[SevenNet-0 (machine-learned potential)] δ-Pd2Al3, Ge_Al defect (11-fold site), 1/27 substitution: ΔE_sub = 0.75 eV
[TASK] monoclinic cesium cadmium indium phosphide CsCdInP2 (space group C2/m, monoclinic): conduction-band effective mass = 0.35 m_0
[DFT-r2SCAN] tetragonal vanadium hafnium tantalum carbide VHfTaC3 (space group I4mm, tetragonal), (1 0 0) slab, 6.3 Å thick: D(E) averaged from about 0.2 eV below to about 0.2 eV above EF = 0.535 states/eV per atom
[DFT-HSE06] tetragonal Ca-La-Zn compound CaLa2Zn (space group P4mm, tetragonal): D(E) averaged from about 0.4 eV below to about 0.4 eV above EF = 0.964 states/eV per atom
[PET-MAD-S 1.6 (machine-learned potential)] monoclinic Cd-Ir-Al-Sn compound Cd2Ir2Al3Sn (space group Cm, monoclinic): cell volume per atom = 18.1 Å3/atom
[MGGAC] trigonal zirconium tantalum aluminum carbide Zr3Ta2AlC2 (space group P3m1, trigonal), (11-20) slab, 4.7 Å thick: work function = 3.54 eV
[DFT-HSE06] α-UO3 (space group P-3m1, trigonal), (10-10) slab, 9.8 Å thick: calculated band-gap energy = 2.94 eV; vs experimental value: UO3 (P-3m1): band gap 2.26 eV (film, UV-vis spectroscopy)
[optB88-vdW] Ti2VSi2Ge (space group Cmmm), (010) surface, 4.3 Å film: calculated band-gap energy = 0.00 eV